First-principles data

Calculations on Ba2AgSb in No. 225 with PET-MAD-S 1.6 (machine-learned potential) yield a volume of 36.2 Å³/atom.

In experiments on Fe3Ga (Pm-3m), the volume is 12.67 Å³/atom (diffraction). With MACE-MPA-0 (machine-learned potential), we obtain for D03 Fe3Ga in Fm-3m a volume of 12.3 Å³/atom.

Calculations on P substituting for Se (site 1 of 3) in Hf2ZrSe6 in P-3m1 (1 in 24) with DFT (LDA) (remark: doubtful: it includes the strain energy of another functional's geometry) yield a substitution energy of 1.66 eV.

Calculations on the (001) surface of rutile HfO2 in P42/mnm (6.4 Å film) with HSE06@PBE yield an ionization energy of 7.69 eV.